DFT results

compound & space group & method & remark & formation energy [eV/atom] & observed \\
\hline
Ta5TiC5Si & Cm & DFT-PBEsol & - & -0.58 & - \\
intermetallic Nb5Pd4Au & P4/mmm, no. 123 & PET-MAD-S 1.6 (machine-learned potential) & - & -0.29 & - \\
spinel CdAl2O4 & Fd-3m & DFT-r2SCAN & - & -2.74 & formation enthalpy -1917 kJ/mol (298 K, Kubaschewski's thermochemical tables) \\
Li2PbS2Se & Cmc21, no. 36 & DFT-HSE06 & - & -0.79 & - \\
ordered MgSe0.6S0.2Te0.2 & Cm, no. 8 & DFT-r2SCAN & - & -1.37 & - \\
intermetallic SrCo2Ga2 & P4/nmm, no. 129 & DFT-r2SCAN & doubtful: it includes the strain energy of another functional's geometry & -0.08 & - \\
B19 MoRh & - & optB88-vdW & doubtful: it includes the strain energy of another functional's geometry & -0.19 & - \\
intermetallic Mg3Pd2Ag3 & P-62m, no. 189 & mBEEF & doubtful: it includes the strain energy of another functional's geometry & -0.45 & - \\
intermetallic Sr2AgZn & P4/mmm, no. 123 & r2SCAN+SOC & - & -0.19 & - \\
ordered SrSn0.75Si0.125Ge0.125 & Fmm2, no. 42 & BEEF-vdW & doubtful: it includes the strain energy of another functional's geometry & -0.61 & - \\
intermetallic NiPd3Au2Zn2 & Fmmm, no. 69 & SevenNet-l3i5 (machine-learned potential) & - & -0.30 & - \\
ordered Cd0.8Zn0.2S & I-4, no. 82 & BEEF-vdW & - & -0.72 & - \\
ordered Sn0.25Ge0.25Si3.5C & Pm, no. 6 & AM05 & doubtful: it includes the strain energy of another functional's geometry & 0.33 & - \\
Sr3Pd6Sn3AsP2 & Fmm2, no. 42 & DFT-PBEsol & - & -0.78 & - \\
Na3BrI2 & I4/mmm, no. 139 & r2SCAN+D3(BJ) & doubtful: it includes the strain energy of another functional's geometry & -1.77 & - \\
intermetallic CaLaIrCu & Amm2, no. 38 & DFT-PBEsol & - & -0.36 & - \\
ordered MoSe0.25S0.5Te1.25 & Cm, no. 8 & r2SCAN+rVV10 & - & -0.51 & - \\
LaAuZn2Ge (lanthanum gold zinc germanide) & I4mm, no. 107 & PBEsol+D3 & doubtful: it includes the strain energy of another functional's geometry & -0.60 & - \\
SrPtAs & P-6m2 & DFT-PBEsol & - & -1.01 & - \\
OsRu8As6 & R-3 & DFT-HSE06 & doubtful: it includes the strain energy of another functional's geometry & -0.20 & - \\
ZrTi5C6 (zirconium titanium carbide) & C2/m, no. 12 & DFT-PBEsol & - & -0.88 & - \\
C40 TaGe2 & P6422, no. 181 & DFT-HSE06 & - & -0.28 & - \\
ordered Hg0.75Zn0.125Cd0.125Te & P1, no. 1 & DFT-PBEsol & - & -0.20 & - \\
intermetallic Ti5MnPt6 & Immm, no. 71 & r2SCAN+rVV10 & doubtful: it includes the strain energy of another functional's geometry & -0.93 & - \\